In experiments on Nb3Au (Pm-3n), a = 5.205 Å (A15). According to PBEsol, A15 Nb3Au has a lattice constant a of 5.170 Å, a density of 11.43 g/cm³, a mean distance to the nearest neighbour of 2.661 Å, a shortest distance from Nb to its first shell of neighbours of 2.585 Å and a longest distance from Nb to its first shell of neighbours of 3.166 Å.
At the PBE level, CoPd2NiGe4 (space group Pm) shows a shortest distance from Pd to its first shell of neighbours of 2.468 Å and a longest distance from Pd to its first shell of neighbours of 2.928 Å.
At the PBE level, Ag3HBr2 (space group P-3m1, No. 164) shows a density of 6.817 g/cm³, a mean distance to the nearest neighbour of 2.610 Å, a lattice constant a of 3.753 Å, a lattice constant c of 9.673 Å and a mean distance from the H site to its 6 nearest neighbours of 2.351 Å.
At the PBEsol level, calcium gold oxide (CaAu2O4) (space group I41/a, No. 88) (on the lattice of SrAu2O4) shows an electron effective mass of 2.74 m_e.
In experiments on ZrNi (Cmcm) at ambient pressure, the volume is 16.65 Å³/atom (diffraction). According to PBE, ZrNi (space group P4/nmm) (at 7.5 GPa) has a volume of 15.6 Å³/atom.
At the PBEsol level, ordered Sc0.25Ga0.25Al0.5N (space group Pm, No. 6) shows a hole mass (harmonic mean over directions) of 3.058 m_e, a shear modulus (Hill average) of 81.24 GPa, a Young's modulus (Hill average) of 211.8 GPa, a Poisson's ratio (Hill average) of 0.304 and a longitudinal speed of sound in a polycrystal of 8.452 km/s.
According to r²SCAN, lead hafnium niobium oxide (Pb3HfNb2O9) (space group Cmmm, No. 65) (+1.2% biaxial strain in the (001) plane) has a density of states within about 0.4 eV of the Fermi level of 0.305 states/eV per atom and a mean in-plane stress, positive in tension of 4.303 GPa.
According to PBE, indium thallium scandium chloride (In2TlScCl6) (space group Fm-3m, No. 225) (at 8 GPa) has a volume of 26.8 Å³/atom.